Calculated properties

CaO | PET-OMAD-S (machine-learned potential) | V/N 13.5 Å³/atom [expt.: volume = 13.97 Å³/atom (293 K, diffraction)]
monoclinic RbBe2F5 (C2, #5) | PBEsol | static dielectric constant 5.1
orthorhombic InAl3P3Sb (Amm2, #38) | PET-OMat-S (machine-learned potential) | K_0 62 GPa
EuOH (R-3m), -3% biaxial strain in the (0001) plane | r2SCAN | lowest Γ-point phonon frequency excluding acoustic modes (imaginary reported as negative) 101.6 1/cm
rocksalt MgSe | r2SCAN | calculated VBM–CBM gap 2.45 eV [expt.: MgSe (zinc blende, F-43m): band gap = 4.05 eV (300 K)]
cubic K2TiTaO6 (Fm-3m, #225) | r2SCAN | electronic DOS in a window of about ±0.2 eV centered on the Fermi energy 0.468 states/eV per atom
cubic Sc4FeRu3 (Im-3m, #229) | HSE06 (remark: doubtful) | K_0 142 GPa
tetragonal Cr6ZnSi (P4/mmm, #123) | PBEsol (remark: doubtful) | transverse acoustic velocity v_T in polycrystalline form 3.310 km s⁻¹ | Θ_D (elastic) 481.8 K
HfPdAgAl (F-43m) | r2SCAN | V/N 16.9 Å³/atom
tetragonal Ta2WRu2 (I4mm, #107) | WC (remark: doubtful: it includes the strain energy of another functional's geometry) | formation energy from the elements -0.07 eV atom⁻¹
tetragonal WO3 (P-421m, #113), +0.75% biaxial strain in the (001) plane | B3LYP | lowest Γ-point phonon frequency excluding acoustic modes (imaginary reported as negative) 60.88 1/cm
orthorhombic BaV2O6 (C222, #21) | r2SCAN | formation energy from the elements -2.84 eV atom⁻¹ [expt.: formation enthalpy = -2282 kJ/mol (298 K)]
rhombohedral InFeB2O6 (R-3, #148), +2% uniaxial strain along [11-20] | r2SCAN (remark: not the ground state) | V/N 9.8 Å³/atom
rhombohedral InAl4PAs4 (R3m, #160) | SevenNet-l3i5 (machine-learned potential) (remark: without LO-TO splitting) | maximum zone-center phonon frequency (no LO-TO splitting) 400 1/cm
GeTe (Cmcm) | rev-vdW-DF2 | formation energy from the elements 0.01 eV atom⁻¹ [expt.: GeTe (R3m): formation enthalpy = -33.4 kJ/mol (298 K)]
hexagonal BaMgOPo (P63mc, #186), +3% biaxial strain in the (0001) plane, other dimensions held | HISS+SOC | calculated lowest direct bandgap 2.006 eV | ΔE vs. the undeformed cell 15.54 meV/atom | mean in-plane stress (negative in compression) 2.722 GPa
orthorhombic Sr2Ga2Al (Immm, #71) | MACE-MPA-0 (machine-learned potential) (remark: doubtful: it relaxed to a cell whose proportions differ from the given one's by over 8%) | V/N 27.9 Å³/atom
hexagonal BaIn2 (P6/mmm, #191) | PBEsol | formation energy from the elements -0.45 eV atom⁻¹
Ti5NbN6 (P-3m1) | vdW-DF3-opt1 | electronic DOS in a window of about ±0.4 eV centered on the Fermi energy 0.432 states/eV per atom
orthorhombic MgHg2ZnTe4 (Pmm2, #25) | HSE06 | calculated VBM–CBM gap 1.13 eV
rhombohedral Ti2Ru3Ni (R-3m, #166) | PBEsol | K_0 238 GPa
rhombohedral YInS2 (R-3m, #166) | HSE03 | calculated VBM–CBM gap 1.38 eV
rhombohedral SrCaZrPbO6 (R3, #146) | HSE06 (remark: doubtful: it includes the strain energy of another functional's geometry) | alloy formation enthalpy from the R3 parent compounds Ca2ZrPbO6 and Sr2ZrPbO6 10.09 meV/atom
orthorhombic BaTiO3, +0.75% shear strain between [001] and [010] | HISS | calculated lowest direct bandgap 4.894 eV [expt.: unstrained BaTiO3 (tetragonal, P4mm): smallest direct gap = 3.05 eV (single crystal, 298 K, from k^2 extrapolation, optical absorption edge)]